Simulation summary

PBE gives MgHgZnTe3 [P3m1] a Θ_D (elastic) of 164.0 K. SevenNet-l3i5 (machine-learned potential) gives a (11-20) slab of intermetallic LaYAl6 [P-6m2] (6.4 Å thin film) a surface energy per unit area of 0.87 J/m^2. PBE predicts that a (110) slab of SbVSe4 [Imma] (7.7 Å thin film) has a work function of 5.01 eV. PBEsol predicts that SnPbSi3Ge5 [P1] (remark: doubtful: the gap is so narrow that the bands may be inverted) has a m_h* (harmonic average over directions) of 0.057 m_0. PBEsol predicts that rutile RuO2 has a volume per atom of 10.3 A^3/atom. Measurements on it find a volume of 10.45 Å³/atom (diffraction). HSE06@PBE gives the (11-20) surface of LiBSe2 [P3m1] (7.0 Å film) a calculated direct band gap of 2.428 eV. r2SCAN+rVV10 gives a neutral Pt-on-Sc antisite (Pt_Sc) in intermetallic CaScPt4 [F-43m] (24-atom cell, chemical potentials of the pure elements) (remark: doubtful: it includes the strain energy of another functional's geometry) an E_form of 2.56 eV. PET-OMat-S (machine-learned potential) gives a (11-20) slab of NiTeSe [P3m1] (9.3 Å thin film) a surface energy per unit area of 0.60 J/m^2. rSCAN predicts that a (110) slab of WGeSi [I4mm] (11.5 Å thin film) (remark: doubtful: it includes the strain energy of another functional's geometry) has a surface energy per unit area of 2.11 J/m^2. r2SCAN+rVV10 predicts that a (11-20) slab of intermetallic NiAgAl2 [R-3m] (8.4 Å thin film) (remark: doubtful: it includes the strain energy of another functional's geometry) has a surface energy per unit area of 1.59 J/m^2. r²SCAN predicts that the neutral Li interstitial (Li_i) in tungsten chromium oxide (WCrO4) [P-421m] (24-atom supercell) (remark: doubtful: the average over energy may be far from the value at the Fermi level itself, and can even change the other way) has a DOS near E_F (about ±0.4 eV) of 0.202 states/eV per atom and a spin polarization around the Fermi energy of 33.32 %. vdW-DF-cx gives a neutral vacant Cs site (Va_Cs) in cesium niobium tungsten oxide (CsNbWO6) [Imma] (36-atom cell, chemical potentials of the pure elements) (remark: doubtful: it includes the strain energy of another functional's geometry) an E_form of 6.42 eV.